Simulation summary

At the GGA-PBEsol level, a 2D sheet of CuF2 (copper(II) fluoride) shows a max. atomic spin moment ms of 0.704 Bohr magnetons.
According to GGA-PBEsol, AgGaSeS [I212121, orthorhombic] has a conduction-band effective mass of 0.09 m₀.
According to GGA-PBE, the magnesium copper oxide Mg7CuO8 [P2/m, monoclinic] has a cell volume per atom of 10 Å³/atom.
According to GGA-PBE, the neodymium copper iron phosphide Nd2Cu9Fe3P7 [P-6, hexagonal] has a cell volume per atom of 14 Å³/atom.
At the PBE+U level, BaB2CrO6 [R-3] shows a calculated gap between occupied and unoccupied bands at the sampled k-points (may overestimate the band gap, reported as 0 below 0.1 eV) of 0.00 eV.
At the GGA-PBE level, Cs2FBr [P4/mmm, tetragonal] (remark: without LO-TO splitting) shows a maximum zone-center phonon frequency (no LO-TO splitting) of 132 1/cm.
According to GGA-PBE, Ag2CdSiSe4 [C2, monoclinic] has a cell volume per atom of 27 Å³/atom.
According to vdW-DF-cx, Pb2HfZrO6 [R3m] (+2.4% biaxial strain in the (11-20) plane, other dimensions held) (remark: doubtful) has a hole effective mass (harmonic mean over directions) of 1.832 m₀.
According to SCAN, the titanium vanadium germanide Ti3V2Ge3 [P63/mcm, hexagonal] has a density of states within about 0.4 eV of the Fermi energy of 0.671 states/eV per atom.
According to GGA-PBE, HfTiGe2O8 [Cm, monoclinic] has a unit cell dimension a of 10.63 Å, a b lattice parameter of 3.807 Å, a c of 7.606 Å, a crystal density of 5.770 g/cc, a mean nearest-neighbour (NN) spacing of 1.919 Å and a lattice angle β of the conventional cell of 110.9 °.
At the GGA-PBEsol level, the titanium iron oxide TiFeO4 [C222, orthorhombic] shows a formation energy from the elements of -2.1 eV atom⁻¹.
According to GGA-PBE, FeNi5O6 [C2/m] (remark: not the ground state; doubtful) has a total magnetic moment per atom of 1.2 Bohr magnetons per atom.
At the MACE-MPA-0 (machine-learned potential) level, FePd6Au [P4/mmm] (+0.5% biaxial strain in the (110) plane) shows a strain energy per atom of 0.647 meV per atom and an average in-plane normal stress (+ tensile, − compressive) of 1.341 GPa.
According to Tersoff (force field), α-cristobalite silica [P41212, tetragonal] (uniaxial [001] strain of +2%, laterally clamped) (remark: without LO-TO splitting) has a maximum zone-center phonon frequency (no LO-TO splitting) of 1227 1/cm. In experiments on unstrained SiO2 (P41212), the highest zone-centre phonon is 1196 cm⁻¹ (powder, infrared spectroscopy).
At the revPBE level, CrGeO4 [Cmmm, orthorhombic] shows a total magnetic moment per atom of 0.3 Bohr magnetons per atom.
At the GGA-PBE level, the barium strontium ruthenium oxide BaSr2Ru3O9 [P4/mmm, tetragonal] shows a density of states within about 0.4 eV of the Fermi energy of 0.519 states/eV per atom, a DOS spin polarization near EF of -6.29 % and a max. atomic spin moment ms of 1.392 Bohr magnetons.
According to HSE06@PBE, InBN2 [Amm2, orthorhombic] has a calculated band gap Eg of 1.6 eV.
At the GGA-PBE level, intermetallic Ni3Ag3Sn2 [Pmm2, orthorhombic] (uniaxial [001] strain of +1.6%, laterally clamped) shows a mean nearest-neighbour (NN) spacing of 2.688 Å, a shortest Ni–X distance (X in the first shell) of 2.629 Å and a longest center-to-vertex distance in the Ni coordination polyhedron of 3.319 Å.
According to MACE-MPA-0 (machine-learned potential), the barium strontium tin oxide Ba2SrSn3O9 [Cmmm, orthorhombic] has a cell volume per atom of 14 Å³/atom.
At the GGA-PBE level, MoTiB2 [I41md] shows a crystal density of 6.641 g/cc, a mean nearest-neighbour (NN) spacing of 2.093 Å, a unit cell dimension a of 3.126 Å, a c of 16.93 Å and a mean Ti-site bond distance (CN = 7) of 2.362 Å.
According to GGA-PBE, GeSi4C5 [I-4m2] (+0.8% biaxial strain in the (001) plane) (remark: doubtful) has a hole effective mass (harmonic mean over directions) of 0.471 m₀.
According to PBE0, Pb2TiSnO6 [Amm2] has a calculated band gap Eg of 4.1 eV.
At the DFT-LDA level, intermetallic ScHf5 [P-62m, hexagonal] (remark: doubtful: it includes the strain energy of another functional's geometry) shows a formation energy from the elements of 0.0 eV atom⁻¹.
At the PBE+D3(BJ) level, ZrCl4 (zirconium tetrachloride) [P2/c, monoclinic] (uniaxial [100] strain of -3%, laterally clamped) shows a lowest optical-branch frequency at the BZ center (negative for an imaginary mode) of 50.35 1/cm, a one-third of the trace of the high-frequency dielectric tensor of 3.488 and a long-wavelength refractive index n∞ averaged over polarisation directions of 1.867.
At the GGA-PBE level, a 2D sheet of hafnium vanadium sulfide HfVS4 (uniaxially strained in-plane by +0.8%, normal to a shortest lattice vector) shows a total magnetic moment per atom of 0.2 Bohr magnetons per atom.
According to revTPSS, LaPd2Ge2 [I4/mmm] (-1.5% uniaxial strain along [001]) has a density of states within about 0.2 eV of the Fermi energy of 0.529 states/eV per atom.
At the r2SCAN+D3(BJ) level, In4Ga3P6As [Cm] shows a hole effective mass (harmonic mean over directions) of 0.179 m₀.
At the HSE06 hybrid DFT level, the strontium titanium tin oxide Sr2TiSnO6 [Fm-3m, cubic] shows a calculated band gap Eg of 4.7 eV.
At the GGA-PBEsol level, Li2CdSiTe4 [I-4, tetragonal] (sheared by +2.25% between the [100] and [001] axes) shows a calculated band gap Eg of 1.6 eV.
According to DFT-LDA, AlCu [Pm-3m] (remark: doubtful: it includes the strain energy of another functional's geometry) has a formation energy from the elements of -0.1 eV atom⁻¹. In the lab, AlCu (η2, C2/m) shows a formation enthalpy of -39.9 kJ/mol.
According to RPBE, Cu3Al2 [C2/m] (+1.5% biaxial strain in the (001) plane) has a calculated band gap Eg of 0.0 eV. Experiment gives unstrained Cu3Al2 (δ) a band gap of 0 eV (metallic, no gap).
At the revPBE+D3(BJ) level, Ga2NSb [P3m1, trigonal] (remark: doubtful) shows an avg. Fermi velocity vF of 5.280 10⁵ m/s.